DFT results

AgCo3 [I4/mmm], (100) surface plane, 5.5 Å film | PW91 | DOS within ~0.2 eV of EF: 1.520 states/eV per atom | electron spin polarization in an energy window around EF: -78.26 % | largest single-site spin moment (m_max): 1.910 Bohr magnetons
ordered W0.5Mo0.5Te2 [Pmma] | LDA | theoretical minimum vertical band gap: 0.768 eV
CGe3Si2 [P3m1], point defect Al_Ge (next to 3 Ge and 1 Si), 1 in 12 | PBE | DOS within ~0.4 eV of EF: 0.124 states/eV per atom
Sn3Ge7 [Cm], neutral Ge-on-Sn antisite (site 1 of 3), 30-atom cell | LDA | DOS within ~0.4 eV of EF: 0.100 states/eV per atom
pyrite-type silicon diarsenide [Pa-3], neutral point defect V_Si, 24-atom cell | PBE | mean outward NN displacement Δr around the defect: -0.114 angstrom | maximum displacement of a host atom from its unrelaxed position: 0.124 angstrom
ordered Al0.25Ga0.75N, atomically thin sheet | PBE | mean distance to the closest neighbouring atom: 1.830 angstrom | z_max − z_min of the atomic positions: 0.000 angstrom | a-axis lattice constant: 6.385 angstrom | avg. distance from Al to its 3 NNs: 1.808 angstrom | avg. distance from Ga to its 3 NNs: 1.855 angstrom
O2PbSn [I-4m2], atomically thin sheet, 1 layer | r²SCAN+rVV10 | E_f: -1.3 eV per atom
SSeW [P-3m1], atomically thin sheet, 2 layers | LDA | theoretical minimum vertical band gap: 1.731 eV [experiment: SSeW (alloy, P63/mmc): optical gap 1.77 eV (1 layer, micro-photoluminescence peak)]